crystal  symmetry  case  observed  functional  remark  result
CdI2-type hafnium diselenide  -  +1% uniaxial deformation along [0001]  -  SCAN+rVV10  doubtful: the pseudopotential, basis or grid may have caused an error  E(ε) − E(0) -0.165 meV per atom; axial stress under uniaxial loading (tensile positive) 0.273 GPa
Y2AsN  P4/mmm, no. 123  -  -  vdW-DF2  doubtful: the cell and its end members may not have kept one structure  YN–YAs mixing energy (Fm-3m endmembers as reference) 452.6 meV per atom
Cd5HgS4Te2  P3m1, no. 156  -  -  PET-OMat-S (machine-learned potential)  -  VRH shear modulus G 15.52 GPa; modulus of elasticity (Hill average) 41.64 GPa; C11 63.62 GPa; C12 34.49 GPa; C13 30.30 GPa; C33 76.18 GPa
Ca2ZnY  P4mm, no. 99  -  -  DFT (PBEsol)  -  bulk modulus 30 GPa
Mg2SSe  R-3m, no. 166  biaxial ε∥ = -1%, (0001) plane  -  MN12-SX  -  theoretical Eg 3.37 eV
Ta2NbC2Si  I4mm, no. 107  -  -  r2SCAN meta-GGA  -  mean density of states in a window of roughly ±0.2 eV centred on EF 0.221 states/eV per atom
AgTl2AlF6  Fm-3m  -  -  LAK  -  theoretical Eg 3.56 eV
Sr4SbPBr2  I-4m2  -  -  MS-B86bl  -  hole conductivity effective mass (directional harmonic mean) 0.749 m_e; Sr2SbBr–Sr2PBr mixing energy (I41/amd endmembers as reference) 10.93 meV per atom
SnGe4  R3m, no. 160  +0.8% uniaxial deformation along [0001]  -  HSE06 hybrid DFT  -  theoretical Eg 0.00 eV
Hg2SeTe  P3m1, no. 156  fixed Cd2SeTe cell  -  HSE06 hybrid DFT  -  theoretical Eg 0.00 eV
TaNb2W2V  Cmmm, no. 65  -  -  HSE06 hybrid DFT  -  theoretical Eg 0.00 eV
Zr3TaC  Pm-3m, no. 221  fixed Ti3TaC cell  -  r2SCAN+D3(BJ)+SOC  -  mean density of states in a window of roughly ±0.2 eV centred on EF 0.646 states/eV per atom
Fe4Ga3Ge  P4/mmm  -  -  SevenNet-l3i5 (machine-learned potential)  -  C44 94.92 GPa; Poisson's ratio (Hill) 0.307; isotropic aggregate VP 4.947 km/s; transverse elastic wave velocity in the polycrystal 2.608 km/s; ΘD (elastic) 377.0 K
Ca4Se3Te  I4/mmm, no. 139  -  -  PET-MAD-S 1.6 (machine-learned potential)  -  C44 26.81 GPa; Poisson's ratio (Hill) 0.221; isotropic aggregate VP 4.822 km/s; transverse elastic wave velocity in the polycrystal 2.886 km/s; ΘD (elastic) 313.7 K
ZnPtAs  F-43m, no. 216  -  -  N12  -  formation energy -0.31 eV per atom
Ti2InGa  P4/mmm, no. 123  -  -  HISS  -  theoretical Eg 0.00 eV
Pd2In3  P-3m1  -  -  DFT-LDA  -  mean density of states in a window of roughly ±0.2 eV centred on EF 0.309 states/eV per atom
wurtzite boron phosphide  -  +1% uniaxial deformation along [11-20]  BP (F-43m): smallest direct gap 4.25 eV (film, photo- and electroreflectance)  HSE06 hybrid DFT  -  theoretical Eg^dir 3.522 eV
ZrPtGe  P-62m, no. 189  -  -  LAK  doubtful: it includes the strain energy of another functional's geometry  formation energy -0.97 eV per atom
RbKZn2P2  P-3m1, no. 164  -  -  DFT-LDA  -  volume per atom 23.7 Å³/atom
Ru2CuAl3  P4/mmm, no. 123  -  -  DFT-LDA  -  volume per atom 12.8 Å³/atom
YNi3Cu2  P6/mmm, no. 191  biaxial ε∥ = +1.5%, (0001) plane  -  r2SCAN+rVV10  -  mean density of states in a window of roughly ±0.2 eV centred on EF 0.675 states/eV per atom; E(ε) − E(0) 5.121 meV per atom; average in-plane stress (σxx + σyy)/2 (tensile > 0) 3.944 GPa
TlAlPAs  R3m, no. 160  -  -  SevenNet-l3i5 (machine-learned potential)  without LO-TO splitting  maximum zone-center phonon frequency (no LO-TO splitting) 421 cm-1
BaSr4O5  C2/m, no. 12  -  -  r2SCAN meta-GGA  doubtful  electron effective mass 0.53 m_e